crystal  space group  theory  volume [Å³/atom]  observed
Y3S5  P21, monoclinic  r2SCAN+rVV10  21.1  -
NbS3-HP  P21/m, monoclinic  r2SCAN+rVV10  18.5  -
SiO2  I4/m, tetragonal  r²SCAN  9.4  SiO2 (P3121): volume 12.62 Å³/atom (diffraction)
BeLu2O4  Fd-3m, cubic  r²SCAN  11.9  -
Si2CO6  Imma, orthorhombic  r²SCAN  12.4  -
Ga3Al10O17  P-1  r²SCAN  10.5  -
Zr2GeO6  P-1  r²SCAN  10.8  -
Mg2La2Te5  Cmc21, orthorhombic  r2SCAN+rVV10  30.7  -
Au2CaSrAs2  P63/mmc, hexagonal  r²SCAN  23.6  -
Ca3Sc  Pbcm  r²SCAN  38.5  -
NiMg2O3  P-3m1, trigonal  r2SCAN+U  9.2  -
RuBiO5  P-1, triclinic  r2SCAN+rVV10  13.1  -
Fe2Ni  I4/mmm  r²SCAN  11.6  -
FeCdBiSrO6  Pc, monoclinic  r2SCAN+U  12.7  -
ordered In0.4Al0.6N  P21, monoclinic  r²SCAN  12.2  -
IrP2O5  C2, monoclinic  r2SCAN+rVV10  12.1  -